Calculated properties

1. TcSn16Ge8Si7 [P-4]: r²SCAN ΔH_f 0.18 eV per atom
2. triclinic Zn8(NH2)3(OH)2F11 [P1, no. 1]: HSE06 ΔH_f -1.61 eV per atom
3. wurtz-kesterite copper zinc silicon selenide: r²SCAN net spin moment 0.00 μB per atom
4. cubic CaTaN2 [Fd-3m, no. 227], compare: mixture: LDA volume V calculated within the local density approximation (LDA) 11.50 Å^3/atom, formation energy in the local density approximation -1.613 eV per atom; vs expt.: CaTaN2 (R-3m): formation enthalpy = -643.7 kJ/mol (powder, high-temperature oxide melt drop solution calorimetry)
5. hexagonal LiPdBi [P6_3/mmc, no. 194], (10-11) surface: r2SCAN+rVV10 WF 3.86 eV
6. orthorhombic CsSmMgSe3 [Cmcm, no. 63]: the study of doping limits (r2SCAN, against HSE06's band edges) VBM-referenced Fermi energy at the hole-doping limit 0.32 eV, n-type doping limit (E_CBM − E_F) 0.06 eV
7. orthorhombic YGaS3 [Ama2, no. 40]: r²SCAN electronic contribution to the dielectric constant from r2SCAN 5.03
8. tetragonal LuCu2O4 [I4_1/a, no. 88]: r2SCAN+U+rVV10 bulk modulus B_0 188 GPa